Computed values

HSE06 run on PrGaTe2 (praseodymium gallium telluride) (space group P2_1/m) (remark: 4f levels left out) finished: calculated band gap E_g = 1.30 eV
r2SCAN+rVV10, with independent particles run on Fe2Si (space group P-3m1) finished: film extinction coefficient at 365 nm = 2.67, index of refraction of the film at 365 nm = 2.34
anisotropic Eliashberg theory in r2SCAN run on Cu6Zn2Ge (copper zinc germanide) (space group Cmcm) finished: anisotropic Eliashberg T_c (r2SCAN) = 0.0 K
r²SCAN run on TiW3P4 (titanium tungsten phosphide) (space group P-6m2), (20-21) face finished: surface energy σ = 2.12 J m-2
AMSET without the carriers' screening of phonons (r2SCAN's bands fitted to HSE06's, with spin-orbit coupling) run on chalcopyrite CuBSe2 finished: relative contribution of polar optical phonons to hole scattering in the pure crystal at 600 K = 95 %, thermoelectric power factor (PF) anisotropy ratio, best/worst axis, with hole doping optimized for the best axis (AMSET, T = 600 K) = 1.3, p-type PF_max (AMSET, best axis, 600 K) = 26.9 μW/(cm K²), p-type conductivity at p = 10¹⁹ cm⁻³ and 600 K (AMSET) = 78 S/cm, μ_h (p = 10¹⁹ cm⁻³, 600 K, AMSET) = 48 cm²/Vs
derived from AMSET without the carriers' screening of phonons (r2SCAN's bands fitted to HSE06's, with spin-orbit coupling), and from the phonons' Boltzmann equation (r2SCAN+rVV10) run on HgCd2Se2S (space group Cmc2_1) finished: peak n-type ZT at 600 K with the lattice thermal conductivity scaled from 300 K = 0.368
r²SCAN run on Na2ZnSnO4 (space group P2/m) finished: lattice thermal conductivity along the most conductive direction at room temperature (BTE, r2SCAN) = 7.69 W/mK
r²SCAN run on CoAl3O6 (space group R3) finished: heat of formation = -2.80 eV/atom
HSE06 run on cinnabar (HgS) finished: calculated E_g^dir = 2.26 eV; vs measured: band gap 2.0 eV (α (cinnabar, hexagonal))
r²SCAN run on TiMnSb (titanium manganese antimonide) (space group P4/nmm) finished: largest local moment = 3.54 μ_B, net magnetization = 0.00 T, Fermi-level spin polarization magnitude = 0.00 %, ferromagnetic stabilization energy relative to the lowest competing magnetic order = -23 meV per magnetic atom
r2SCAN+rVV10 run on SnP (space group I4mm) finished: total magnetic moment per atom = 0.00 μB per atom
r²SCAN run on Mg3Rh4Al (space group Im-3m), (211) surface finished: surface energy σ = 2.08 J m-2
PBEsol, with independent particles run on Ho2Re2C3 (holmium rhenium carbide) (space group C2/m), gap: HSE06 finished: thickness for OD 3 at 193 nm = 50 nm, index of refraction of the film at 193 nm = 1.88, film extinction coefficient at 193 nm = 2.14
an optimally tuned hybrid (PBE-based) run on Cu6As4S9 (space group P1) finished: optimally tuned α_SR = 24.6 %, Wannier spread Ω of the orbital used for tuning = 0.75 Å²
r²SCAN run on Ti2NbO (titanium niobium oxide) (space group Cmmm) finished: ρ = 6.19 g/cm^3, energy relative to competing phases = 62 meV/atom, atomization energy per atom = 6.07 eV/atom, total DOS at the Fermi energy = 0.45 per eV per atom
r2SCAN, harmonic run on Hf6CoSb2 (hafnium cobalt antimonide) (space group P-62m), element: Co finished: square root of the one-axis MSD of cobalt atoms at 298 K calculated with the r²SCAN functional = 0.083 Å
r2SCAN+rVV10 run on Pd3Bi2S2 (palladium bismuth sulfide) (space group C2/m), (001) face finished: electron work function = 4.65 eV
r2SCAN+rVV10 run on (10-11)-oriented In3AsS3 surface (space group R3m) finished: surface energy σ = 0.29 J m-2
rev-vdW-DF2 run on Ge2Sb2Se5 (space group P-3m1) finished: heat of formation = -0.25 eV/atom
r²SCAN run on (111)-oriented intermetallic GdPd surface (space group Cmcm) finished: electron work function = 3.30 eV
r2SCAN+U run on Ca2CoTeO6 (space group P2_1/c) finished: largest local moment = 2.62 μ_B, net magnetization = 0.00 T, ferromagnetic stabilization energy relative to the lowest competing magnetic order = -7 meV per magnetic atom; vs measured: ordered moment 2.37 μB (for Co, 2.2 K, neutron powder diffraction)
r²SCAN run on Ca2CdO3 (space group P-3m1) finished: ρ = 4.95 g/cm^3, energy relative to competing phases = 4 meV/atom, atomization energy per atom = 4.86 eV/atom
DD-RSH-CAM with spin-orbit coupling run on Nb9O21(AsO4) (space group C2) finished: calculated band gap E_g = 4.80 eV
r²SCAN run on intermetallic Hf2NbMn3 (space group Amm2), without spin polarization finished: heat of formation = 0.07 eV/atom